Formula; Symmetry; System; experiment; Functional; Remark; Result
monoclinic lithium metazirconate; C2/c, #15; (111̄) surface; -; r2SCAN meta-GGA; -; surface energy 1.1 J/m²
Ag₂CdGeTeSe₃; Cm, #8; (010) surface; -; r2SCAN+rVV10; -; surface energy 0.5 J/m²
Co7Ir3; Amm2; -; -; r2SCAN meta-GGA; -; "density 13.59 g/cm³; energy above competing phases 53 meV/atom; cohesive energy 5.39 eV/atom; states at Fermi level 0.92 per eV per atom"
YMoON; Pnma, #62; no spin; -; r2SCAN meta-GGA; -; formation energy -1.9 eV per atom
columbite-type MgV2O6; Pbcn; -; -; HSE06 (on a learned potential's structures, which DFT didn't relax again where its forces were small, with any size correction from that potential's own relaxations, and in HSE06's lattice); here with no correction for the supercell's size; migration barrier for interstitial Cu along the easiest path, by HSE06 0.916 eV
scandium tin oxide Sc₂SnO₅; Cmcm, #63; (110) surface; -; r2SCAN meta-GGA; -; surface energy 1.0 J/m²
pyrite-type platinum dibismuthide; Pa3̄, #205; -; -; r2SCAN+rVV10; -; magnetic moment 0.0 μB per atom
LuBi(BO₃)₂; R3̄, #148; (011̄2) surface; -; r2SCAN meta-GGA; -; surface energy 0.8 J/m²
iron cobalt boride FeCoB; Fmmm, #69; (131) surface; -; RPBE; -; adsorption energy of O by RPBE -0.654 eV
intermetallic YRhCd₂; Cmcm, #63; (001) surface; -; r2SCAN meta-GGA; -; work function 3.8 eV
calcium nickel boride CaNi₄B; P6/mmm, #191; -; volume 12.68 Å³/atom (diffraction); r2SCAN meta-GGA; -; volume 12 Å³ per atom
Li2BeGeO4; I-4; -; -; r2SCAN meta-GGA; -; volume 9 Å³ per atom
manganese titanium vanadium oxide MnTi₃V₈O₂₈; R3̄, #148; -; -; r2SCAN meta-GGA; -; bulk modulus 64 GPa
cobalt zinc silicide Co₂ZnSi; P4/mmm, #123; -; -; r2SCAN meta-GGA; -; "largest atomic moment 0.62 μB; magnetisation 0.00 T; size of the spin polarisation at Fermi level 0.00 %; lead of parallel spins over the best other order -13 meV per magnetic atom"
MgRu2Si; Fm-3m; -; -; r2SCAN meta-GGA; -; volume 13 Å³ per atom
intermetallic MnNi₁₅Zn₄; P4/mmm, #123; Pᵢ; -; r2SCAN meta-GGA; -; "binding energy of one added P atom 0.10 eV; volume that one added P atom takes up 17.5 Å³; change of the cell's net moment with one P atom added -3.35 μB"
Ca₂Nd₂NiMnO₈; P2₁, #4; -; -; r2SCAN meta-GGA; "4f moments left out; the magnetic order is undecided"; "largest atomic moment 2.56 μB; magnetisation 0.00 T; lead of parallel spins over the best other order 0.0 meV per magnetic atom"
Ca2Sb2O5; P21/m; -; -; HSE06 hybrid DFT; -; calculated band gap 2.8 eV
lanthanum iridium silicide La₂₇Ir₁₇Si; P1, #1; -; -; r2SCAN meta-GGA; -; volume 27 Å³ per atom
intermetallic CaCdPb; P6̄2m, #189; (303̄1) surface; -; r2SCAN meta-GGA; -; work function 3.8 eV
intermetallic Ti₄MoCo; P3m1, #156; -; -; r2SCAN meta-GGA; -; "shear modulus 40 GPa; Young's modulus 109 GPa"
Sr₂Mg(BO₃)₂; C2/m, #12; -; -; r2SCAN+rVV10; -; formation energy -3.1 eV per atom
Al2SnSe; I-42d; -; -; r2SCAN meta-GGA; no self-trapped carrier was found; hole self-trapping energy 0.00 eV
scandium hafnium nitride Sc₂Hf₃N₄; P3̄m1, #164; Co in dilute solid solution; -; r2SCAN meta-GGA; -; "heat of solution of Co 1.95 eV; heat of solution of Co at saturation 2.77 eV; change of volume by one atom of Co 12.3 Å³"
sodium cyanamide (Na₂CN₂); C2/m, #12; -; -; r2SCAN+rVV10; -; "electrons' least distance to the next band, among the states near their edge 2.86 eV; electron mass in the lightest direction 0.60 mₑ; electron mass in the heaviest direction 0.93 mₑ; distance from the electrons' edge to the other spin's 0.00 eV; electrons' distance to the next band at their edge 2.97 eV; holes' least distance to the next band, among the states near their edge 0.12 eV"
Nd₂O₂(O₂); C2/m, #12; -; -; r2SCAN meta-GGA; 4f moments left out; magnetic moment 0.0 μB per atom
thorium copper germanide ThCu₂Ge₂; I4/mmm, #139; -; -; DFT (PBEsol); -; magnetic moment 0.0 μB per atom
calcium yttrium cobalt oxide Ca₇YCo₂O₁₂; R3, #146; -; -; r2SCAN+U; -; volume 12 Å³ per atom
La2CuTe4; P21; -; -; HSE06 hybrid DFT; -; calculated band gap 0.0 eV
intermetallic HoGa₆; P4/nbm, #125; (100) surface; -; r2SCAN meta-GGA; -; surface energy 0.8 J/m²
intermetallic Sr₅Al₉; R3̄m, #166; -; -; r2SCAN meta-GGA; -; "density 3.20 g/cm³; energy above competing phases 0 meV/atom; cohesive energy 3.25 eV/atom; states at Fermi level 0.41 per eV per atom"
pyrochlore neodymium stannate; -; -; -; r2SCAN meta-GGA; 4f moments left out; magnetic moment 0.0 μB per atom